C4H4B2N20 (P-1): calculated and measured properties

### Volume
| source | value | notes |
|---|---|---|
| expt. | 12.09 Å³/atom | 193 K, diffraction |
| r²SCAN+rVV10 | 11.48 Å³/atom | calculated |